| Formula | Space group | System | Theory | Remark | Result | expt. |
|---|---|---|---|---|---|---|
| hexagonal BaNi4O7 | No. 176 | in the unit cell of BaFe4O7 | r²SCAN | doubtful | density of states N(E) averaged over approximately EF ± 0.4 eV 0.341 states/eV per atom; spin polarization around the Fermi energy -97.84 %; largest on-site spin moment 1.730 μB | - |
| high-temperature V3O5 | C2/c | at 5 GPa | GGA-PBEsol | - | density of states N(E) averaged over approximately EF ± 0.4 eV 0.650 states/eV per atom; spin polarization around the Fermi energy 71.29 %; largest on-site spin moment 1.559 μB | V3O5 (P2/c) at ambient pressure: ordered moment = 1.28 μB (for V, 1.5 K, neutron powder diffraction) |
| InSnBi | P-43m | - | WC | doubtful | density of states N(E) averaged over approximately EF ± 0.4 eV 0.569 states/eV per atom | - |
| orthorhombic Be8Ta3Ti | No. 69 | - | r²SCAN | - | density of states N(E) averaged over approximately EF ± 0.4 eV 0.343 states/eV per atom; G_Hill 148.3 GPa; Hill Young's modulus EH 342.5 GPa; Poisson's ratio (Voigt–Reuss–Hill average) 0.155; polycrystalline P-wave velocity 6.710 km/s; transverse sound velocity vt of the polycrystalline aggregate 4.287 km/s | - |